Computed values

Pd₂GaS₃ (No. 8) by WC (remark: doubtful: it includes the strain energy of another functional's geometry) => heat of formation -0.4 eV atom⁻¹
TiRuAl₂ (No. 216), Zr_Ti center, 1 in 16 by ωB97X => calculated width of the largest electronic gap close to E_F 5.019 eV, calculated HOMO-LUMO gap 5.019 eV
NiAuSn₂ (No. 59), (001) slab, 9.0 Å film by HSE03 => D(E) averaged from about 0.2 eV below to about 0.2 eV above E_F 0.501 states/eV per atom
Pt₂B (No. 194), Li_Pt center, 1 in 16 by HLE17 => D(E) averaged from about 0.4 eV below to about 0.4 eV above E_F 0.347 states/eV per atom
Zn3Ta2O8 (C2/c), As substituting for Zn (site 1 of 2), 1 in 6 by HSE => calculated width of the largest electronic gap close to E_F 2.351 eV, calculated HOMO-LUMO gap 1.569 eV, net spin magnetic moment per cell 1 Bohr magnetons, max. atomic spin moment m_s 0.401 Bohr magnetons; vs measured: undoped Zn3Ta2O8 (C2/c): band gap 4.5 eV (powder, UV-Vis diffuse reflectance)
ScAgP₂Se₆, Te_Se center in a sheet, 1 in 18 by TM => E_vac − E_VBM 5.6 eV
CoNi₆Ge (No. 8), close pair by PET-OMat-S (machine-learned potential) => E(pair) − E(isolated defects) 0.089 eV
AuAg (No. 164), Au_Ag⁰ center, 36-atom cell by r²SCAN => avg. 1NN radial relaxation around the defect (+ outward, − inward) 0.005 angstrom, maximum host-atom displacement 0.010 angstrom
Fr2Ag2HfSe4 (C2), Hg substituting for Ag (site 1 of 2), 1 in 8 by r²SCAN => net spin magnetic moment per cell 1 Bohr magnetons, max. atomic spin moment m_s 0.241 Bohr magnetons
MgZn₃S₂Te₂ (No. 6) by r²SCAN => calculated width of the largest electronic gap close to E_F 1.216 eV, calculated HOMO-LUMO gap 1.216 eV
In₆N₂P₃Sb (No. 6), v_N⁰ center (site 2 of 2), 24-atom cell, from the pure elements by HSE (remark: doubtful: it includes the strain energy of another functional's geometry) => formation energy E_f 0.6 eV
Ga₂SSe₂ (No. 8) by DFT-LDA (remark: doubtful: it includes the strain energy of another functional's geometry) => heat of formation -0.6 eV atom⁻¹
Mg₄Zn₃ (No. 191), v_Mg⁰ center (14-fold site), 42-atom cell, Zn-rich by GGA-PBEsol (remark: doubtful) => formation energy E_f 0.8 eV
Zr₂N₂O (No. 71), vanadium incorporated on the Zr sublattice, under +3% of biaxial strain in the (100) plane (on the ordered crystal's own axes), 25% V by HSE => net spin magnetic moment per cell 1 Bohr magnetons, max. atomic spin moment m_s 0.740 Bohr magnetons
K₂Cd₂STe₂ (No. 12), Se_S center, 1 in 4 by HSE => substitution energy E_sub 0.1 eV
Ti₃GaO (No. 63), (110) slab, 8.9 Å film by r²SCAN => average nearest-neighbor distance 2.150 angstrom, height difference between the highest and lowest nuclei in the film 7.770 angstrom, shortest nearest-neighbor distance 1.953 angstrom